r²SCAN+rVV10 gives Y₈Ga₃Te₄Se in R3̄m, No. 166 a N(EF) of 0.43 per eV per atom. r²SCAN+rVV10 predicts that BaZrS₃ in Cc, No. 9 has a VB1–VB2 splitting of 0.01 eV. r²SCAN+U+rVV10 predicts that CdMn₅Cl₁₂ in C2/m, No. 12 has a Curie transition temperature of 9.5 K, a magnetic transition temperature (MFA) of 15 K, an asymptotic Curie temperature of 11 K and a spin wave (SW) bandwidth WSW of 2.7 meV. r2SCAN predicts that NdOs2Si2 in I4/mmm has a zz component of the Si electric-field-gradient tensor in its principal axis system of 2.56 ×10²¹ V/m² and a ηQ(Si) of 0.00. r²SCAN+U gives RaCoOsO₆ in P312, No. 149 an electron density-of-states effective mass of 6.3 mₑ, an effective DOS Nc (T = 300 K) of 4e+20 cm⁻³, an energy distance to the next-lowest conduction band with the same spin orientation of 0.00 eV, an effective mass (holes) of 9.0 mₑ, a density-of-states mass md* for holes of 8.6 mₑ and a hole effective density of states (Nv) at 300 K of 6.4e+20 cm⁻³. r2SCAN gives Mg₅Ga₃ in I4/mcm, No. 140 an average Bader charge of Mg of 1.44 e and an average Bader charge of Ga of -2.40 e. r2SCAN predicts that FeV4S8 in P63/mmc has a slope of ln(magnetic moment) vs. ln(volume) of 2.59 and a bulk modulus of 58.0 GPa. r²SCAN+U predicts that RbInUBr₆ in P3̄1c, No. 163 has a U atomic magnetic moment μ(U) of 1.98 μ_B. r2SCAN predicts that Ba3Ni2Zn4 in C2/m has a CIELAB lightness L* of 80, a CIELAB red-green coordinate a* of 1, a CIELAB yellow-blue coordinate b* of 2 and a CIELAB chroma C* of 3. r²SCAN shifted to the HSE06 gap gives AcCuOS in P4/nmm, No. 129 a refractive index at 589 nm (E ⊥ c) of 2.59 and a refractive index for 589 nm light polarised parallel to the c-axis of 2.42. r2SCAN predicts that Sc₂MgPd₂ in P4/mbm, No. 127 has a formation enthalpy of -0.7 eV/atom. r²SCAN+U gives R-MnO₂ an elastic constant C11 of 294 GPa, an elastic constant C12 of 115 GPa, an elastic constant C13 of 139 GPa, an elastic constant C22 of 438 GPa, an elastic constant C23 of 71.4 GPa and an elastic constant C33 of 138 GPa. r²SCAN+rVV10 gives Y₄IrTe₂S in P2/m, No. 10 a zz component of the S electric-field-gradient tensor in its principal axis system of -1.26 ×10²¹ V/m², a ηQ(S) of 0.33, an absolute value of the nuclear quadrupole coupling constant of sulfur of 2.11 MHz and a frequency of the uppermost S NQR line of 1.07 MHz. r²SCAN + spin-orbit coupling gives C₄H₆HgN₈ in I4₁/a, No. 88 a magnitude of the valence-band spin splitting of 0.00 meV, a linear spin-splitting coefficient for holes of 0.00 eV Å, a conduction-band spin splitting of 0.00 meV and a spin-splitting coefficient α for conduction electrons of 0.00 eV Å. r2SCAN gives Ba₂AgZn₃ in Cm, No. 8 a reflection dip wavelength λ_dip of 700 nm and a reflectivity at the bottom of the spectral dip of 55 %. r2SCAN gives Mo₁₂AlGe₃ in Pmmm, No. 47 a CIELAB lightness L* of 81, a CIELAB red-green coordinate a* of -1, a CIELAB yellow-blue coordinate b* of 0.00 and a CIELAB chroma C* of 1. r2SCAN predicts that SrPt₂Si in P6₂22, No. 180 has an interband contribution to ε2 at 3 eV of 13 and an interband contribution to ε2 at 5 eV of 6.0. r2SCAN gives alpha-WP₂ (remark: metallic, and in good metals electrons carry most of the heat) a Wiedemann–Franz electronic thermal conductivity at 300 K of 15 W m-1 K-1, a Pugh's ratio B/G of 1.59, a P-wave velocity VP of 6.30 km/s, a shear-wave speed cs of 3.69 km/s, a mean acoustic wave velocity of 4.09 km/s, a ΘD of 497 K and a κ_min of 1.3 W m-1 K-1. In experiments on WP2 (orthorhombic Cmc2_1, Cmc21), the Debye temperature is 564 K (single crystal, calorimetric, heat capacity). r²SCAN+U gives TlCrF₄ in C2/c, No. 15 a conduction-band effective mass along b of 1.1 mₑ and a me*[001] of 1.2 mₑ. HSE06 predicts that Mg₃MnN₃ in Cmcm, No. 63 has a calculated minimum direct energy gap of 1.67 eV. HSE06 predicts that Co₂NiGe in I4/mmm, No. 139 has a calculated E_gap of 0.0 eV. r2SCAN gives CoNi₃ in Pmmn, No. 59 a NN Ni–Ni separation of 2.44 angstrom and a shortest Co–Ni distance of 2.45 angstrom. r2SCAN gives VW2Si6 in C222 (remark: metallic, and in good metals electrons carry most of the heat) a Wiedemann–Franz electronic thermal conductivity at 300 K of 23 W m-1 K-1, a Pugh's ratio B/G of 1.27, a P-wave velocity VP of 7.39 km/s, a shear-wave speed cs of 4.58 km/s, a mean acoustic wave velocity of 5.05 km/s, a ΘD of 638 K and a κ_min of 1.7 W m-1 K-1. r2SCAN gives ScCu₂Sn₂ in I4/mmm, No. 139 a mean Bader basin volume V_Bader of Sc of 13.7 Å3, a mean Bader basin volume V_Bader of Cu of 15.5 Å3 and a mean Bader basin volume V_Bader of Sn of 26.0 Å3. HSE06 predicts that Li₃Fe₂(AsO₄)₃ in P2₁/c, No. 14 has a calculated minimum direct energy gap of 4.08 eV. r²SCAN+U gives CoRuO₄ in P2₁/c, No. 14 an elastic constant C11 of 342 GPa, an elastic constant C12 of 173 GPa, an elastic constant C13 of 146 GPa, an elastic constant C22 of 253 GPa, an elastic constant C23 of 166 GPa and an elastic constant C33 of 379 GPa. r2SCAN predicts that the 99Ru Mössbauer spectrum of ScTiRu₂ in P4/mmm, No. 123 has a Ru isomer shift δ (vs. Ru metal) of -0.05 mm/s, a Mössbauer quadrupole coupling of ruthenium of -0.10 mm/s, a zz component of the Ru electric-field-gradient tensor in its principal axis system of -1.26 ×10²¹ V/m² and a ηQ(Ru) of 0.40. r²SCAN+rVV10 predicts that CsCuPS₃ in P2₁/c, No. 14 has a volume per atom of 25 Å³/atom. r2SCAN predicts that NiPd₄Cu₅ in P4/mmm, No. 123 has a bare Drude plasma energy of 5.11 eV, a lowest bare plasma energy over all polarisations of 4.92 eV, a plasmonic figure of merit −ε′/ε″ at 633 nm of 0.52, a solar absorptance αs (opaque) of 34 %, a T_vis of a 10 nm film of 25 % and a width of the energy range where the principal components of Re ε differ in sign of 0.00 eV. r2SCAN gives AgGe2As3 in Cc a partial DOS of Ag 4d states at EF per eV and Ag atom of 0.029, a partial DOS of Ge 4s states at EF per eV and Ge atom of 0.010, a partial DOS of Ge 4p states at EF per eV and Ge atom of 0.015, a partial DOS of As 4s states at EF per eV and As atom of 0.005 and a partial DOS of As 4p states at EF per eV and As atom of 0.069. r2SCAN gives BaNi₂Ge₂ in Cmcm, No. 63 a small-sphere absorption in water over the 400–700 nm range of 21 μm²/μm³ and a small-sphere absorption in water over the 700–1350 nm range of 6.4 μm²/μm³. r2SCAN predicts that Ag₄Zn₈Ge in Pmm2, No. 25 has a volume per atom of 16 Å³/atom.